Formula & Symmetry & System & Theory & Remark & Result & experiment \\
\hline
Ti5CN4 & I4/m & -0.8% biaxial strain in the (001) plane & GGA-PBE & - & near-Fermi-level density of states (DOS, window half-width ≈ 0.2 eV) 0.395 states/eV per atom; E(ε) − E(0) 2.334 meV per atom; mean in-plane stress (negative in compression) -4.951 GPa & - \\
InN$_{4}$Sc$_{3}$ & R$\bar{3}$m & - & HSEsol & - & calculated smallest direct gap 2.780 eV & - \\
Sb2SSeTe & R3m & +1.5% biaxial strain in the (0001) plane & MACE-MPA-0+D3(BJ) (machine-learned potential) & - & E(ε) − E(0) 2.290 meV per atom; mean in-plane stress (negative in compression) 0.910 GPa & - \\
HfSSe & R3m & on the lattice of MoSSe & revTPSS & - & near-Fermi-level density of states (DOS, window half-width ≈ 0.2 eV) 0.603 states/eV per atom; ⟨v$_{F}$⟩ 3.226 10⁵ m/s & - \\
Ba$_{3}$O$_{9}$Ti$_{2}$Zr & P4mm & - & r²SCAN & - & average volume per atom 13.5 Å³ per atom & - \\
Hg$_{6}$S$_{5}$Se & P3m1 & - & GGA-PBE & doubtful: it includes the strain energy of another functional's geometry & formation enthalpy -0.18 eV atom⁻¹ & - \\
Hg$_{2}$STe$_{2}$Zn & Imm2 & - & SevenNet-0 (machine-learned potential) & - & frequency of the lowest Γ-point optical mode (negative values denote imaginary frequencies) 11.20 cm⁻¹ & - \\
BiO$_{6}$Sn$_{2}$Ta & I4/m & - & DFT-LDA & - & volumetric mass density 8.497 g cm⁻³; nearest-neighbor distance averaged over all atoms 2.113 Å; a-axis length 5.777 Å; unit-cell edge length c 8.470 Å; mean bond length between the Sn site and its 8 nearest neighbours 2.710 Å & - \\
BrClLi$_{6}$O$_{2}$ & P4/mmm & +1% biaxial strain in the (001) plane & HSE06@PBE & - & calculated E$_{gap}$ 6.16 eV & - \\
AlAs$_{2}$Ga$_{2}$P & P3m1 & +1.5% biaxial strain in the (11-20) plane, other dimensions held & HSE06@PBE & - & calculated smallest direct gap 1.577 eV & - \\
Al$_{2}$BN$_{3}$ & - & freestanding sheet, +1% biaxial strain in its plane & HSE06@PBE & - & conduction band minimum below the vacuum level 1.88 eV & - \\
niccolite (AsNi) & - & +1.5% uniaxial strain along [11-20] & DFT-LDA & - & near-Fermi-level density of states (DOS, window half-width ≈ 0.2 eV) 0.578 states/eV per atom; E(ε) − E(0) 0.979 meV per atom; uniaxial stress (+ tensile, − compressive) 1.629 GPa & - \\
MgZn5O6 & P-4m2 & - & rigid-ion Morse (force field) & - & average volume per atom 11.7 Å³ per atom & - \\
AlB3N4 & P-6m2 & at 2 GPa & PBE+D3(BJ) & - & average volume per atom 9.7 Å³ per atom & - \\
HfO$_{6}$PbSr$_{2}$ & C2/m & - & HSE06@PBE & - & calculated E$_{gap}$ 3.86 eV & - \\
Cs$_{2}$MnSnTe$_{4}$ & Fddd & +3.6% uniaxial strain along [010], other dimensions held & GGA-PBE & - & nearest-neighbor distance averaged over all atoms 3.087 Å; shortest Cs nearest-neighbour distance 4.009 Å; d$_{max}$ from Cs to its first coordination shell 4.265 Å & - \\
GeSi$_{3}$ & P3m1 & - & GGA-PBEsol & doubtful: the gap is so narrow that the bands may be inverted & m$_{e}$* 0.27 m_e & - \\
AlLaO$_{3}$ & P3m1 & on the lattice of LaScO3 & PBEsol0 & - & calculated smallest direct gap 4.035 eV & unstrained AlLaO3 (perovskite, R-3c): band gap 5.6 eV \\
Au$_{2}$Cu$_{2}$InSn & I4mm & +1.12% shear strain between [110] and [001] & GGA-PBE & - & near-Fermi-level density of states (DOS, window half-width ≈ 0.2 eV) 0.312 states/eV per atom; E(ε) − E(0) 0.255 meV per atom; stress in shear 0.365 GPa & - \\
O$_{2}$PbSTi & Pmm2 & at 3 GPa & GGA-PBEsol & - & a-axis length 3.810 Å; b lattice parameter 4.819 Å; volumetric mass density 7.008 g cm⁻³; nearest-neighbor distance averaged over all atoms 2.122 Å; shortest Ti nearest-neighbour distance 1.763 Å; d$_{max}$ from Ti to its first coordination shell 1.929 Å & - \\
BaPbSr2Hf4O12 & I4/mmm & +1% biaxial strain in the (001) plane, other dimensions held & r²SCAN & - & nearest-neighbor distance averaged over all atoms 2.235 Å; shortest O nearest-neighbour distance 2.045 Å; d$_{max}$ from O to its first coordination shell 2.082 Å & - \\
MgO$_{3}$Zn$_{2}$ & P3m1 & - & r²SCAN & - & calculated E$_{gap}$ 1.68 eV & MgO3Zn2 (alloy, P63mc): band gap 3.99 eV (film, optical transmission) \\
AgScTe2 & P-4m2 & at 1 GPa & GGA-PBE & - & a-axis length 4.601 Å; unit-cell edge length c 6.365 Å; volumetric mass density 5.028 g cm⁻³; nearest-neighbor distance averaged over all atoms 2.796 Å; closest interatomic contact involving silver 2.800 Å & - \\
Cr$_{3}$PSn & P$\bar{4}$2$_{1}$m & - & r2SCAN+rVV10 & doubtful & total magnetic moment per atom 0.15 μB/atom & - \\